Simulation summary

tetragonal Mo4CrSi3 (I4/mcm, tetragonal) by SevenNet-0 (machine-learned potential) => formation enthalpy -0.5 eV per atom
triclinic C16H12N2O8PtS4 (P-1, triclinic), pressurized to 6 GPa by r²SCAN+D3(BJ) => lattice parameter a 7.258 Å, lattice parameter b 7.350 Å, c-axis lattice parameter 8.716 Å, volumetric mass density 2.868 g cm⁻³, average nearest-neighbor distance 1.213 Å, shortest Pt nearest-neighbour distance 2.273 Å [measured: C16H12N2O8PtS4 (P-1): a = 7.701, b = 8.451, c = 8.682 Å (173 K, X-ray diffraction, on the paper's own axes)]
Na3InCl6 (R3) by HSE06 => calculated E_gap 5.1 eV
Zn3STe2 (P3m1) by HSE12 => calculated E_gap 1.5 eV
monoclinic TaTi5O12 (C2/m, monoclinic) by r2SCAN => formation enthalpy -3.3 eV per atom
Na4SrAs2 (R-3m) by PBEsol => me* 0.06 m_0
rhombohedral Ba4Pd4Li3AgZn4 (R3m, rhombohedral) by r2SCAN => D(E) averaged from about 0.4 eV below to about 0.4 eV above EF 0.496 states/eV per atom, VRH shear modulus G 15.11 GPa, isotropic Young's modulus in the Voigt–Reuss–Hill (VRH) scheme 40.39 GPa, second-order elastic constant C11 77.73 GPa, second-order elastic constant C12 41.05 GPa, second-order elastic constant C13 22.61 GPa
tetragonal FeCuAl (P4/nmm, tetragonal), all spins aligned parallel by r2SCAN => largest on-site spin moment 2.410 μB
ScIr2Ga (Fm-3m) by HSE06 => mean atomic volume 15 Å^3/atom
hexagonal AuCu5 (P-62m, hexagonal) by EAM (force field) => bulk modulus K 111 GPa
rhombohedral ZnAl4Sb4Te (R3m, rhombohedral) by r2SCAN => me* 0.32 m_0
monoclinic ordered Sn0.5Si2.5N4 (Pm, monoclinic), +2.25% shear, axes [010] and [001] by HSE06 => calculated E_gap 4.6 eV
tetragonal Rb5RhTeO2 (P4/mmm, tetragonal) by DD-r²SCANH => largest on-site spin moment 1.517 μB
IrCo2AgAl4 (C2/m), R-3m order by HISS => calculated E_gap 0.0 eV
hexagonal Na4SrCS (P-6m2, hexagonal) by PET-MAD-S 1.6 (machine-learned potential) => formation enthalpy -0.1 eV per atom
Y3CuS6 (P-1) by PBEsol+DMFT => largest persistent d-electron local moment in the paramagnet 0.012 μB, largest unscreened (instantaneous) d-shell local moment 0.415 μB
NbIrCoAl (P42/mmc) by PBEsol => D(E) averaged from about 0.2 eV below to about 0.2 eV above EF 0.648 states/eV per atom, spin polarization around the Fermi energy 0.97 %, largest on-site spin moment 1.299 μB
rhombohedral CaRhCl6 (R-3, rhombohedral), +1.12% shear, axes [0001] and [11-20] by PBEsol => D(E) averaged from about 0.2 eV below to about 0.2 eV above EF 0.745 states/eV per atom, ΔE vs. the undeformed cell 0.166 meV per atom, τ_shear 0.206 GPa
tetragonal K3Na2AuO2Te (P-4m2, tetragonal) by HISS => me* 0.94 m_0
GeSi5 (R32) by GFN1-xTB (tight binding) => mean atomic volume 22 Å^3/atom
triclinic FeTeCl7 (P1, triclinic), pressurized to 2 GPa by HSE06+D3(BJ) => largest on-site spin moment 3.976 μB
trigonal Y2Pt4In3 (P-3m1, trigonal), cell parameters taken from Y2Co4In3 by PBEsol => calculated E_gap 0.0 eV
triclinic C20H17N3O3 (P1, triclinic), pressurized to 0.5 GPa by DD-PBE0 => calculated E_gap 5.3 eV
FeCo7 (P-6m2) by SCAN+rVV10 (remark: doubtful: it includes the strain energy of another functional's geometry) => formation enthalpy 0.0 eV per atom